First-principles data

## ZnSiN2 (space group R-3m), [0001] axis strained uniaxially by +1.6%
PBEsol results
atomic volume: 8.7 Å³ per atom

## TlSiS3 (space group P-31m)
r²SCAN+D3(BJ) results
lowest ω_opt(Γ) (< 0 if imaginary): 28.88 1/cm

## MgPtPdSi (space group F-43m)
HSEsol results
elastic constant C44: 43.54 GPa
polycrystalline Poisson's ratio ν (Hill average): 0.413
longitudinal sound velocity vl (polycrystalline): 4.559 km s⁻¹
vt (polycrystal): 1.758 km s⁻¹
Debye characteristic temperature from elastic data: 245.6 K

## Pt2Pd2Cd (space group Immm)
r²SCAN results
lowest ω_opt(Γ) (< 0 if imaginary): 66.69 1/cm

## ScAlN2 (space group Pmmn)
PBEsol results
atomic volume: 9.8 Å³ per atom

## MgCd2ZnS4 (space group R3m)
PBEsol results
conduction-band effective mass: 0.17 m₀

## BaSr2Bi2 (space group P-3m1)
GLLB-SC results
reciprocal of the direction-averaged inverse hole effective mass: 0.405 m₀

## InAl2N3 (space group Imm2)
r²SCAN results
calculated smallest valence-to-conduction band gap at the same k-point: 2.257 eV

## La2Zn3Al (space group Cm)
HSE06 results
calculated electronic band gap: 0.00 eV

## HfNbNi (space group Ima2), on the lattice of TaNbNi
LDA results
DOS within ~0.2 eV of EF: 0.961 states/eV per atom

## Ba3Y4O9 (space group R-3), lattice fixed to that of Ba3In4O9
mTASK results
calculated smallest valence-to-conduction band gap at the same k-point: 6.184 eV
lab value: unstrained Ba3Y4O9 (R3): band gap 5.59 eV (powder, diffuse reflectance)

## Pb3SSe2 (space group P-3m1)
LDA results
remark: doubtful: the gap is so narrow that the bands may be inverted
conduction-band effective mass: 0.11 m₀

## BaNiO3 (space group P6_3mc)
LDA results
remark: doubtful
atomic volume: 12.6 Å³ per atom
lab value: volume 13.20 Å³/atom (diffraction)

## ZrNbGa4 (space group F-43m)
LDA results
DOS within ~0.4 eV of EF: 0.340 states/eV per atom

## YSnSb2 (space group P4/mmm)
PET-OMAD-S (machine-learned potential) results
remark: doubtful: the cell and its end members may not have kept one structure
E_mix (ref. SnSb and YSb, both Fm-3m): 103.6 meV atom⁻¹

## Y2ScN2 (space group Cm)
r²SCAN results
atomic volume: 17.0 Å³ per atom

## Cd3InGa2Sb3S3 (space group Cm)
PBEsol results
compression modulus: 52 GPa

## Ta2Co3Cu (space group R-3m), +6.75% shear deformation between [0001] and [1-100]
HSE06 results
DOS within ~0.2 eV of EF: 0.404 states/eV per atom
strain energy: 20.90 meV atom⁻¹
shear stress: 7.853 GPa

## Ba3SiO5 (space group P-43m)
PBEsol results
ΔHf: -2.94 eV per atom

## post-perovskite MgGeO3 (space group Cmcm), +0.5% biaxial strain in the (100) plane
PBEsol results
strain energy: 0.623 meV atom⁻¹
avg. in-plane stress (+ = tension): 2.153 GPa

## Pt3Rh (space group P-6m2)
r²SCAN results
density: 19.10 g/cc
mean nearest-neighbour distance: 2.735 Å
a-axis length: 2.751 Å
length of lattice vector c: 9.124 Å
average Rh-site bond length (12 nearest neighbors): 2.741 Å

## Ag4LiI5 (space group R-3m)
MACE-MPA-0 (machine-learned potential) results
ΔHf: -0.51 eV per atom

## CaCl2-type GeO2 (space group Pnnm), P = 4.5 GPa
HSE06 results
lowest ω_opt(Γ) (< 0 if imaginary): 164.4 1/cm

## AlB3N4 (space group P-4m2)
r²SCAN results
remark: without LO-TO splitting
highest optical phonon frequency at Γ: 1184 1/cm